Simulation summary

When ZrFeCo4 (space group F-43m) is calculated with DFT-r2SCAN, the net moment is 1.4 μB/atom. We ran DFT-r2SCAN on Sr2PdO3 (space group Immm) and found that its volume is 15 Å³/atom. Measurements on it find a volume of 15.10 Å³/atom (diffraction). We ran HSE06@PBE on vacancy-ordered double perovskite rubidium hexachlorotellurate (space group Fm-3m) and found that its calculated smallest direct gap is 3.552 eV. When MgNb2C (space group R3m) is calculated with r2SCAN+rVV10, the energy of formation is -0.4 eV/atom. When Ta2Ru4NiRh (space group P4/mmm) is calculated with SevenNet-0 (machine-learned potential), the elastic constant C44 is 29.67 GPa, the Poisson's ratio (Hill average) is 0.427, the longitudinal speed of sound in a polycrystal is 4.812 km/s, the transverse speed of sound in a polycrystal is 1.714 km/s and the elastic Debye temperature is 237.7 K. When V2MoZrN4 (space group P-6m2) is calculated with MACE-MPA-0 (machine-learned potential) (remark: without LO-TO splitting), the top optical phonon is 579 cm-1. We ran WC on CoCu (space group C2) and found that its net moment is 0.8 μB/atom. We ran DFT-r2SCAN on Ga2Al2NAs3 (space group P-4m2) ((001) in-plane biaxial strain of +0.75%) and found that its lattice constant a is 3.846 Å, its lattice constant c is 10.62 Å, its density is 4.567 g/cm³, its mean distance to the nearest neighbour is 2.309 Å, its shortest distance from As to its first shell of neighbours is 2.412 Å and its longest distance from As to its first shell of neighbours is 2.424 Å. When Cs5CoSO2 (space group P4/mmm) is calculated with DFT-PBEsol, the net moment is 0.2 μB/atom. When KCdCrBr6 (space group P312) (+1% equibiaxial strain in (0001), other strain components zero) is calculated with DFT (LDA), the net moment is 0.3 μB/atom. When Hg3Zn3S4Se2 (space group P3m1) is calculated with DFT-HSE06, the lattice constant a is 4.062 Å, the lattice constant c is 20.15 Å, the density is 6.252 g/cm³, the mean distance to the nearest neighbour is 2.457 Å, the shortest distance from Zn to its first shell of neighbours is 2.335 Å and the longest distance from Zn to its first shell of neighbours is 2.481 Å. We ran HSE06+D3(BJ) on C16H20S2 (space group P-1) (remark: doubtful: the cell isn't fully relaxed) and found that its calculated band gap is 3.4 eV. When CsCdTlP2 (space group C2/m) is calculated with DFT-r2SCAN, the hole mass (harmonic mean over directions) is 0.476 m_e. When Ga3AlP2SbAs (space group P1) (at 1 GPa) is calculated with optB88-vdW, the calculated smallest direct gap is 0.336 eV. We ran DFT-PBEsol on ScP (space group P63/mmc) and found that its bulk modulus is 102 GPa. We ran MACE-MPA-0 (machine-learned potential) on LaLi3Al2 (space group P6/mmm) (-0.5% uniaxial strain along [11-20]) and found that its volume is 21 Å³/atom. We ran PET-OMat-S (machine-learned potential) on TiMoPbC (space group P6_3mc) and found that its lowest optical phonon at the zone centre (negative if imaginary) is 44.99 cm⁻¹. We ran r2SCAN+SOC on Nb5Ag3 (space group Cmm2) and found that its density of states within about 0.2 eV of the Fermi level is 0.797 states/eV per atom. When NiAs-type titanium monotelluride (under an applied pressure of 1.5 GPa) is calculated with DFT-r2SCAN, the lattice constant a is 3.677 Å, the lattice constant c is 7.168 Å, the density is 6.942 g/cm³, the mean distance to the nearest neighbour is 2.778 Å, the shortest distance from Ti to its first shell of neighbours is 2.778 Å and the longest distance from Ti to its first shell of neighbours is 2.778 Å. Experiment gives TiTe (hP4, P63/mmc) at ambient pressure a = 3.84 Å. We ran DFT-HSE06 on HgCdSeTe (space group P3m1) (-1.2% [1-100] uniaxial strain) and found that its calculated band gap is 0.2 eV. When FeBr3 (space group R-3) (at 1 GPa) is calculated with DFT (LDA), the largest spin moment on one atom is 3.736 μB. As measured, FeBr3 (R-3) at ambient pressure has an ordered moment of 4.9 μB (single crystal, for Fe, 4.8 K, single-crystal neutron diffraction). When La2ScO2 (space group I4/mmm) is calculated with DFT-r2SCAN, the density is 4.237 g/cm³, the mean distance to the nearest neighbour is 2.694 Å, the lattice constant a is 4.026 Å, the lattice constant c is 17.16 Å and the mean distance from the Sc site to its 20 nearest neighbours is 4.370 Å. When Cu2HgPbS2Te2 (space group Fmm2) is calculated with PET-OMAD-S (machine-learned potential), the shear modulus (Hill average) is 10.09 GPa, the Young's modulus (Hill average) is 28.48 GPa, the Poisson's ratio (Hill average) is 0.411, the longitudinal speed of sound in a polycrystal is 3.127 km/s, the transverse speed of sound in a polycrystal is 1.212 km/s and the elastic Debye temperature is 138.4 K. We ran DFT-PBEsol on BaLi4GeSi2 (space group P4/mmm) (remark: without LO-TO splitting) and found that its top optical phonon is 437 cm-1. When RuIrCu2Al2 (space group Fmm2) is calculated with DFT-HSE06, the energy of formation is -0.1 eV/atom. When Cu2HfTe3 (space group C2/m) is calculated with SevenNet-0 (machine-learned potential), the volume is 25 Å³/atom. As measured, Cu2HfTe3 (C2/m) has a volume of 24.42 Å³/atom (diffraction). When LiSb3O4Br2 (space group Amm2) is calculated with DFT-r2SCAN, the mean electron mass is 0.57 m_e. We ran DFT-HSE06 on Au4Ag4Pb (space group I4/mmm) and found that its density of states within about 0.2 eV of the Fermi level is 0.230 states/eV per atom. We ran DFT-r2SCAN on IrCu3Al6 (space group P3m1) and found that its energy of formation is -0.5 eV/atom. We ran DFT-r2SCAN on Hf2Zr2O (space group P4/mmm) and found that its calculated band gap is 0.0 eV. We ran DFT-PBEsol on SrCaAg2AsP (space group P-3m1) ((0001) in-plane biaxial strain of -1.5%) and found that its volume is 22 Å³/atom. We ran DFT-r2SCAN on Ca8Bi3AsO2 (space group Amm2) and found that its energy of formation is -1.8 eV/atom.